[r2SCAN+rVV10] WMoSe4 [P-6m2], +2.4% biaxial strain in the (0001) plane: volume = 21.5 Å³/atom
[SevenNet-0 (machine-learned potential)] NbVK₂O₆ [P4/mmm]: volume = 12.5 Å³/atom
[PET-MAD-S 1.6 (machine-learned potential)] hafnium zirconate (HfZrO₄) [P4/mmm], pressurized to 8 GPa: volume = 10.5 Å³/atom
[DFT-PBE] Ag5PS4Cl2 [Amm2]: volume = 22.2 Å³/atom; vs experimental value: volume 21.53 Å³/atom (diffraction)
[PET-OMat-S+D3(BJ) (machine-learned potential)] SnGeSiN₄ [Pm], +0.5% [100] uniaxial strain: volume = 12.8 Å³/atom
[DFT-PBEsol] Rb2AuGaCl6 [Fm-3m]: volume = 25.5 Å³/atom
[DFT-PBE] HgCd₄Se₂Te₃ [Imm2]: volume = 34.2 Å³/atom
[PBE+D3(BJ)] NbLuP₂I₂ [Pm], +1.5% equibiaxial strain in (100): volume = 27.0 Å³/atom
[DFT-PBEsol] NiY [Pm3̄m]: volume = 18.5 Å³/atom; vs experimental value: NiY (Pnma): volume 20.34 Å³/atom (diffraction)
[GFN1-xTB (tight binding)] SnSi₅C₆ [R3], -0.75% [11̄00] uniaxial strain: volume = 11.5 Å³/atom
[DFT-r2SCAN] AlY₂N₃ [C2/m]: volume = 13.0 Å³/atom
[MACE-MPA-0 (machine-learned potential)] RuWTa [Amm2]: volume = 16.0 Å³/atom